Calculations on 3R-MoSe2 (space group R3m) (uniaxial [1-100] strain of +1%) with HSE06+D3 yield a calculated band-gap energy of 1.43 eV. When MoSe2 (R3m) is measured, the optical gap is 1.54 eV (nanostructure, 1 layer, photoluminescence).
Calculations on Cd4Hg2S3TeSe2 (space group Cm) ((001) biaxial strain, ε = -1.2%) with PBEsol+D3(BJ) yield a calculated band-gap energy of 0.00 eV.
Calculations on Sc4Se4TeS (space group C2/m) with WC yield a calculated band-gap energy of 0.60 eV.
Calculations on Ti4Al (space group I4/m) (in the Zr4Al lattice) with HISS yield a calculated band-gap energy of 0.00 eV.
Calculations on ZrSn3S8 (space group R-3m) (in the ZrSn3Se8 lattice) with r2SCAN+D3(BJ) yield a calculated band-gap energy of 0.83 eV.
Calculations on B1 PbS with r²SCAN yield a calculated band-gap energy of 0.64 eV. As measured, it has a band gap of 0.41 eV (bulk).
Calculations on tetragonal PtS ((110) biaxial strain, ε = -0.8%) with TPSS yield a calculated band-gap energy of 0.73 eV. In experiments on unstrained PtS (tetragonal, B17, P42/mmc), the optical gap is 0.8 eV (polycrystal).
With HSE06, we obtain for Na3LiO2 (space group P-4m2) a calculated band-gap energy of 3.96 eV.
With HISS, we obtain for Ti3MoRu4 (space group P4/mmm) a calculated band-gap energy of 0.00 eV.
With HSE12s, we obtain for MgZnIn (space group F-43m) a calculated band-gap energy of 0.00 eV.
Calculations on Ba2Ga3Si (space group Amm2) with HSE06 yield a calculated band-gap energy of 0.00 eV.
With HSEsol, we obtain for Ca4Bi2O (space group I4/mmm) a calculated band-gap energy of 1.46 eV.
With HSEsol, we obtain for Ta3Nb (space group Fm-3m) a calculated band-gap energy of 0.00 eV.
With r²SCAN, we obtain for BaCaZnBi2 (space group Cmc2_1) ((001) biaxial strain, ε = +1.5%) a calculated band-gap energy of 0.27 eV.
With r²SCAN, we obtain for VTa3CN3 (space group P3m1) (in the VW3CN3 lattice) a calculated band-gap energy of 0.00 eV.
Calculations on CaSbO2Cl (space group P2_1/m) ((001) biaxial strain, ε = +1%) with evGW@r2SCAN yield a calculated band-gap energy of 5.66 eV.